Simulation summary

Calculations on AuNa2P in Cmcm with DFT (r2SCAN) yield an energy of formation of -0.6 eV per atom.
With Boltzmann equation in r2SCAN, with P's mass set to 14.8, we obtain for AlC2P in I-42d (temperature: 300, grain: 20, mass of: P, mass: 14.8) a mean lattice thermal conductivity at 300 K by the Boltzmann equation in r2SCAN, with one element's mass changed of 205.07 W/(m K), a lattice thermal conductivity in its best direction at 300 K by the Boltzmann equation in r2SCAN, with one element's mass changed of 206.44 W/(m K), a lattice thermal conductivity in its worst direction at 300 K by the Boltzmann equation in r2SCAN, with one element's mass changed of 202.32 W/(m K), a ratio of the best direction's lattice thermal conductivity to the worst's at 300 K by the Boltzmann equation in r2SCAN, with one element's mass changed of 1.02, a mean lattice thermal conductivity with one isotope of each element at 300 K by the Boltzmann equation in r2SCAN, with one element's mass changed of 205.88 W/(m K) and a mean width of the phonons, as a share of their frequency, at 300 K by the Boltzmann equation in r2SCAN, with one element's mass changed of 0.16 %.
With r2SCAN+D4, from the optical spectrum, we obtain for Y2Hg9Ge4F24 in P-3 a plasma energy of the free electrons of 2.60 eV.
With r2SCAN+U, we obtain for Y3Cu3O8 in P21 a net moment of 0.0 μB per atom.
Calculations on Gd2MoO6 in C2/c with DFT (r2SCAN) (remark: without LO-TO splitting) yield a top optical phonon of 867 cm⁻¹.
Calculations on CdNaBS3 in Cc with DFT (r2SCAN) yield an energy of formation of -0.8 eV per atom.
With DFT (r2SCAN), we obtain for ScAl2V8B11O33 in R32 a bulk modulus of 206 GPa.
Calculations on CsAu2Zn in R-3m with DFT (r2SCAN) yield a net moment of 0.0 μB per atom.
With r2SCAN+rVV10, we obtain for BeSeO4 in I-4 (temperature: 300) a lattice thermal conductivity in its best direction at 300 K by the Boltzmann equation in r2SCAN of 20.52 W/(m K), a mean lattice thermal conductivity with one isotope of each element at 300 K by the Boltzmann equation in r2SCAN of 19.80 W/(m K), a share of the heat-carrying phonons' scattering that is by four-phonon collisions at 300 K by the Boltzmann equation in r2SCAN of 16.3 %, a free path beyond which half of the heat is carried at 300 K by the Boltzmann equation in r2SCAN of 41.4 nm, a lattice thermal conductivity along a at 300 K by the Boltzmann equation in r2SCAN of 20.52 W/(m K) and a lattice thermal conductivity along b at 300 K by the Boltzmann equation in r2SCAN of 20.52 W/(m K).
With hybrid DFT (HSE06), we obtain for WB6O12 in R-3 a calculated band gap of 4.8 eV.
With hybrid DFT (HSE06), we obtain for Sc2CF2 in C2/m a calculated least direct gap of 2.26 eV.
Calculations on Zr2ScB4C in P63/mmc with DFT (r2SCAN) yield a phonon-limited resistivity at 300 K along the best direction in r2SCAN of 11.64 μΩ cm.
With DFT (r2SCAN), we obtain for SmLu3Al2O9 in P21/c an energy of formation of -3.7 eV per atom.
Calculations on BeMg3Se4 in I-42m (temperature: 300) with Boltzmann equation in PET-MAD, on a structure that the potential relaxed and DFT didn't yield a share of the lattice thermal conductivity that is tunnelling between modes at 300 K by the Boltzmann equation in a learned potential of 0.56 %, a share of the heat-carrying phonons' scattering that is by four-phonon collisions at 300 K by the Boltzmann equation in a learned potential of 11.4 %, a free path beyond which half of the heat is carried at 300 K by the Boltzmann equation in a learned potential of 170.0 nm, a lattice thermal conductivity along a at 300 K by the Boltzmann equation in a learned potential of 21.05 W/(m K), a lattice thermal conductivity along b at 300 K by the Boltzmann equation in a learned potential of 21.05 W/(m K) and a lattice thermal conductivity along c at 300 K by the Boltzmann equation in a learned potential of 18.90 W/(m K).
Calculations on the (0001) surface of Sc2VC2 in P-3m1 with DFT (r2SCAN) yield a surface energy of 1.3 J/m².
With DFT (r2SCAN), we obtain for rock salt PbSe in Fm-3m a volume of 29 Å³ per atom. As measured, PbSe (Fm-3m) has a volume of 28.67 Å³/atom (298 K, diffraction).
With SCAN, we obtain for NbTaZrON4 in Cmc21 a density of 6.87 g/cm³.
With G0W0 from r2SCAN (with r2SCAN's spin-orbit coupling added), we obtain for BiSr8Sb3Se2 in C2 a calculated least direct gap by G0W0 with spin-orbit coupling of 1.84 eV and a calculated excess of the least direct gap over the band gap by G0W0 with spin-orbit coupling of 0.00 eV.
With Boltzmann equation in r2SCAN+rVV10, we obtain for Cd2MgAs2 in P42/nmc (temperature: 300) a mean lattice thermal conductivity at 300 K by the Boltzmann equation in r2SCAN of 1.12 W/(m K), a lattice thermal conductivity in its worst direction at 300 K by the Boltzmann equation in r2SCAN of 1.11 W/(m K), a ratio of the best direction's lattice thermal conductivity to the worst's at 300 K by the Boltzmann equation in r2SCAN of 1.02, a mean width of the phonons, as a share of their frequency, in r2SCAN with dispersion forces at 300 K of 3.5 % and a share of the lattice thermal conductivity that is tunnelling between modes in r2SCAN with dispersion forces at 300 K of 21 %.
Calculations on Bi13O20 in I23 with DFT (r2SCAN) yield a calculated band gap of 0.7 eV.
Calculations on the (001) surface plane of Ni4LaKP4 in P4/nmm (ISPIN = 1) with DFT (r2SCAN) yield a surface energy of 0.4 J/m².
Calculations on SnGa2ZnP4 in I-42m with DFT (r2SCAN) yield a calculated band gap of 1.6 eV.
Calculations on wurtzite AlN in P63mc (temperature: 300) with hybrid DFT (HSE06) yield a lattice thermal conductivity in its best direction at 300 K by the Boltzmann equation in HSE06 of 343.38 W/(m K), a mean lattice thermal conductivity with one isotope of each element at 300 K by the Boltzmann equation in HSE06 of 333.08 W/(m K), a share of the heat-carrying phonons' scattering that is by four-phonon collisions at 300 K by the Boltzmann equation in HSE06 of 2.1 %, a free path beyond which half of the heat is carried at 300 K by the Boltzmann equation in HSE06 of 259.4 nm, a lattice thermal conductivity along a at 300 K by the Boltzmann equation in HSE06 of 343.38 W/(m K) and a lattice thermal conductivity along b at 300 K by the Boltzmann equation in HSE06 of 343.38 W/(m K). When it is measured, the thermal conductivity is 260 W/(m K) (substrate ceramic).
Calculations on GaCa4LiAs4 in Cm with DFT (r2SCAN) yield an energy of formation of -1.2 eV per atom.